Computed values

hcp tin, under 1.5 GPa pressure
functional: GFN1-xTB (tight binding)
average volume per atom: 19.9 Å³ per atom
measured: Sn (I41/amd) at ambient pressure: volume = 27.06 Å³/atom (298 K, diffraction)

Li2Ta2P3Cl3 (Amm2, No. 38)
functional: PBE
average volume per atom: 18.7 Å³ per atom

Mo3VS2Te6 (Pmm2, No. 25), +3% isotropic strain within the (010) plane
functional: LDA
average volume per atom: 23.4 Å³ per atom

titanium orthosilicate (P-6m2, No. 187), [11-20] axis strained uniaxially by +1%
functional: rigid-ion Morse (force field)
average volume per atom: 20.1 Å³ per atom

CrTiHfN3 (I4mm)
functional: MACE-MPA-0 (machine-learned potential)
average volume per atom: 10.2 Å³ per atom

TaW2Mo (P2/m, No. 10), +0.75% isotropic strain within the (001) plane
functional: MACE-MPA-0 (machine-learned potential)
average volume per atom: 16.6 Å³ per atom

TiSi2C2Sn (P3m1, No. 156)
functional: PBEsol
average volume per atom: 14.6 Å³ per atom

tin monosulfide (Pmn21, No. 31)
functional: LDA
remark: doubtful
average volume per atom: 23.1 Å³ per atom
measured: SnS (Pnma): volume = 24.54 Å³/atom (diffraction)

ZrSiCSn (P3m1)
functional: PBE
average volume per atom: 19.3 Å³ per atom

ordered Ge0.5Si2.5N4 (Pm, No. 6), [001] axis strained uniaxially by -0.75%
functional: GFN1-xTB (tight binding)
average volume per atom: 11.5 Å³ per atom

CoAgNi (P3m1), -1.5% uniaxial strain along [0001]
functional: vdW-DF
remark: doubtful
average volume per atom: 14.1 Å³ per atom

ordered W0.75Mo0.25S2 (Imm2, No. 44)
functional: PBE+D3(BJ)
average volume per atom: 17.4 Å³ per atom